DFT results

Pd3FeZr2 in R-3m
functional: DFT-PBEsol
V/N: 16.3 Å³ per atom

Cu2ZnPbO4 in P-3m1
functional: PBE+U
magnetic moment: 0.00 μB/atom

PbGe5C2 in P3m1
functional: rVV10
calculated band-gap energy: 0.00 eV

V2Se5 in Pbam
functional: DFT-PBEsol
V/N: 22.5 Å³ per atom

YInSc3N5 in R3m
functional: DFT-PBEsol
direction-averaged hole mass mh (harmonic mean): 0.402 mₑ

2H-Si0.5Ge0.5, uniaxial [1-100] strain of +2%
functional: DFT-r2SCAN
remark: without LO-TO splitting
ω_max(Γ): 410 cm-1
lab value: Si0.5Ge0.5 (diamond-type random alloy, Fd-3m): highest zone-centre phonon 490 cm⁻¹ (film, 300 K, Raman scattering)

fcc Cu, uniaxial [111] strain of +3%
functional: GFN1-xTB (tight binding)
strain energy: 1.666 meV/atom
uniaxial stress (+ tensile, − compressive): 1.560 GPa

BiIn in P4/nmm
functional: DFT-PBEsol
V/N: 29.1 Å³ per atom
lab value: volume 29.88 Å³/atom (diffraction)

In3SbSeTe5 in Cm
functional: DFT-PBE
formation energy per atom: -0.27 eV/atom

CuMgO2 in Cm
functional: rev-vdW-DF2
ρ: 4.494 g/cm³
mean NN distance: 1.965 Å
cell parameter a: 5.867 Å
length of lattice vector b: 3.004 Å
cell parameter along the c axis: 5.034 Å
lattice angle β of the conventional cell: 93.35 degrees

PtSi in Fm-3m
functional: DFT-PBEsol
V/N: 15.6 Å³ per atom
lab value: PtSi (Pnma): volume 14.79 Å³/atom (diffraction)

Ga3CuGd2 in P63/mmc
functional: PBE+U
formation energy per atom: -0.47 eV/atom

BaS in Fm-3m, same cell size and shape as PbS
functional: DFT-PBEsol
remark: without LO-TO splitting
ω_max(Γ): 219 cm-1
lab value: unstrained BaS (NaCl type, Fm-3m): zone-centre TO phonon 158 cm⁻¹

ordered Ga0.875Al0.125Sb in Pmm2, -2.4% (001) biaxial strain
functional: DFT-PBEsol
cell parameter a: 4.230 Å
length of lattice vector b: 8.462 Å
cell parameter along the c axis: 12.46 Å
ρ: 5.543 g/cm³
mean NN distance: 2.625 Å
shortest Sb–neighbor distance in the first coordination shell: 2.622 Å

NaTiAs in P4/nmm
functional: PET-OMat-S (machine-learned potential)
lowest optical-branch frequency at the BZ center (negative for an imaginary mode): 117.6 cm-1

SnCu2Ag in P3m1
functional: DFT-PBE
V/N: 16.4 Å³ per atom